Computed values

Within LDA, Cs2SiH6 [Fm-3m] (ε_[001] = +1%, uniaxial) is found to have an energy relative to the unstrained structure of 0.089 meV atom⁻¹ and a uniaxial stress (tension positive) of 0.233 GPa.
La3Au2 [I4/mmm] was studied in r²SCAN+SOC, where its mean atomic volume equals 28.4 Å³/atom.
TaSc6O12 [R-3] was studied in MACE-MPA-0 (machine-learned potential), where its mean atomic volume equals 11.8 Å³/atom.
Within BEEF-vdW, Zn2Pb5Se2Te5 [R3m] is found to have a calculated band gap Eg of 0.20 eV.
Within PBEsol, Sc5Au3 [P4/mmm] is found to have a compression modulus of 83 GPa.
ZnCoNb2 [P4/mmm] was studied in r²SCAN+rVV10, where its calculated band gap Eg equals 0.00 eV.
Within HSE06, In3Y4BN8 [P3m1] (at 10 GPa) is found to have a mean atomic volume of 14.7 Å³/atom.
Within PBEsol, Ge2Si3 [Imma] is found to have a calculated band gap Eg of 0.28 eV.
In2Au3PdCa2 [P3m1] ((0001) in-plane biaxial strain of +2%, no out-of-plane cell relaxation) was studied in MACE-MPA-0 (machine-learned potential), where its energy relative to the unstrained structure equals 8.217 meV atom⁻¹ and its mean biaxial stress (tension positive) equals 2.755 GPa.
HfSn2F8 [C2/m] (ε_biax = +1.5% in the (001) plane) was studied in DSH, where its calculated minimum direct band gap equals 6.935 eV.
Mg4CsSbAs2 [P4/mmm] was studied in HSE06, where its mean atomic volume equals 29.0 Å³/atom.
K2CN2 [C2/m] was studied in MACE-MPA-0 (machine-learned potential), where its mean atomic volume equals 18.1 Å³/atom.
Within r2SCAN, CrTiZr2N4 [Imma] is found to have a density of 6.583 g/cm^3, a mean NN distance of 2.168 Å, a cell parameter a of 6.200 Å, a b lattice parameter of 6.244 Å, a c lattice constant of 8.818 Å and an average Zr-site bond length (6 nearest neighbors) of 2.263 Å.
Within WC, Mo2TaB2 [P4/mbm] (ε_biax = +2.4% in the (001) plane) is found to have a DOS near EF (about ±0.2 eV) of 0.571 states/eV per atom.
Ga6Au3Pd [P3m1] was studied in LDA, where its calculated band gap Eg equals 0.00 eV.
Within MS-B86bl, Pt4Ce3Ge2Si2 [Immm] is found to have a total magnetic moment per atom of 0.13 μB per atom.
Pd4CoFeSi10 [C2/m] was studied in r2SCAN (remark: doubtful), where its formation energy equals -0.01 eV atom⁻¹.
Sc2Se [P-3m1] was studied in vdW-DF-C09, where its DOS near EF (about ±0.2 eV) equals 0.988 states/eV per atom.
Within SCAN, Ta3B4 [Immm] (ε_biax = -1.2% in the (001) plane) is found to have a DOS near EF (about ±0.2 eV) of 0.247 states/eV per atom.
Within optB88-vdW, Al2TeS [P4/mmm] is found to have a calculated band gap Eg of 0.00 eV.
CdCaPH [R-3m] (constrained to the CaZnPH lattice) was studied in r2SCAN, where its elastic stiffness c33 equals 110.8 GPa, its elastic stiffness c44 equals 54.27 GPa, its ν (Hill average) equals 0.278, its polycrystalline P-wave velocity equals 5.796 km s⁻¹, its transverse wave speed cT in a polycrystalline solid equals 3.212 km s⁻¹ and its Debye temperature from elastic wave velocities equals 417.4 K.
AgSr2LiP2 [Pmmn] was studied in HSE06 (remark: doubtful: it includes the strain energy of another functional's geometry), where its ΔE vs. P-6m2 order equals -3.315 meV atom⁻¹.
ZrGe2SSe5 [Cm] was studied in r²SCAN+D3(BJ), where its calculated minimum direct band gap equals 0.543 eV.
Bi2MgO6 [C2/m] was studied in MACE-MPA-0 (machine-learned potential), where its formation energy equals -1.29 eV atom⁻¹.
Within PBEsol, Al5Ni2Nb [I4/mmm] (remark: without LO-TO splitting) is found to have a maximum zone-center phonon frequency (no LO-TO splitting) of 371 cm^-1.
Within r2SCAN, InV2 [Cmcm] (remark: doubtful: the cells may differ in a second way, such as a distortion that only some of them made, so their differences needn't come from the stated change) is found to have a R at 589 nm of 53.85 %, a n(589 nm) of 3.689, a n(193 nm) of 1.623 and an imaginary refractive index (193 nm) of 2.410.
ScKSSe [R3m] was studied in PBEsol+SOC, where its CBM effective mass equals 0.65 m0.
Within PBEsol+DMFT, VTe [Cmcm] is found to have a largest long-lived d-shell local moment in the paramagnetic state of 2.653 Bohr magnetons and a max. instantaneous d moment of 2.936 Bohr magnetons.
SiO2 [P6222] (+1.6% uniaxial strain along [0001], other dimensions held) was studied in HSE06@PBE, where its calculated minimum direct band gap equals 7.617 eV. In experiments on unstrained SiO2 (P42/mnm), the optical gap is 8.75 eV (single crystal, 290 K, optical absorption threshold).
AlGa2In5N8 [P3m1] was studied in HSE06, where its calculated band gap Eg equals 1.28 eV.
Sc2SbS [R-3m] was studied in r2SCAN, where its density equals 4.731 g/cm^3, its mean NN distance equals 2.724 Å, its cell parameter a equals 3.891 Å, its c lattice constant equals 19.57 Å and its average S-site bond length (6 nearest neighbors) equals 2.668 Å.
MoTi2Te6 [P-6m2] was studied in r²SCAN+rVV10, where its mean atomic volume equals 28.1 Å³/atom.